Calculated properties

1. ordered Cd0.2Zn0.8Te0.8Se0.2 (space group #44), (010) surface: band alignment in G0W0 (on r2SCAN's bands) ionisation energy by G0W0 6.25 eV, electron affinity by G0W0 4.00 eV, margin for making hydrogen at pH 7 by G0W0 0.03 eV, margin for making oxygen at pH 7 by G0W0 1.00 eV, limiting margin for splitting neutral water by G0W0 at the most stable face 0.03 eV
2. In3Te2Se2 (space group #164): r2SCAN+rVV10 density 5.69 g/cm³, energy above competing phases 32 meV/atom, cohesive energy 3.14 eV/atom
3. Zn2BeO3 (space group #36): G0W0 from r2SCAN (with r2SCAN's spin-orbit coupling added) calculated least direct gap by G0W0 with spin-orbit coupling 4.68 eV, calculated excess of the least direct gap over the band gap by G0W0 with spin-orbit coupling 0.00 eV
4. shandite-type Pd3Pb2S2, (0001) surface: RPBE work function 4.35 eV
5. SrGd2O4 (space group #62): r2SCAN+rVV10 elongation of the equilibrium shape 1.1, flatness of the equilibrium shape 1.14, share of the equilibrium shape on its main form of face 27 %, mean surface energy of the equilibrium shape 1.32 J/m², formation energy of a 5 nm particle -3.419 eV per atom, sphericity of the equilibrium shape 0.94
6. Ti2BeSi2 (space group #12), (001) surface: r²SCAN (remark: on (001), O next to Ti, H to Si and Ti) barrier to splitting adsorbed H2O in r2SCAN 0.68 eV, barrier to splitting gaseous H2O in r2SCAN 0.04 eV, energy of H2O's fragments side by side in r2SCAN -0.77 eV, transition-state energy for splitting H2O in r2SCAN 0.041 eV
7. LaAu4In2 (space group #139), neutral In vacancy (V_{In}): r²SCAN change of the net moment by a vacancy 0.00 μB
8. Ba2V2O7 (space group P-1): G0W0 with the Bethe-Salpeter equation (from r2SCAN) calculated optical gap by G0W0 and the Bethe-Salpeter equation 3.79 eV, energy of the lowest direct exciton by G0W0 and the Bethe-Salpeter equation 3.83 eV, calculated binding energy of the exciton that the optical gap counts 2.26 eV; vs measured: band gap 3.09 eV (powder, UV-visible absorption edge)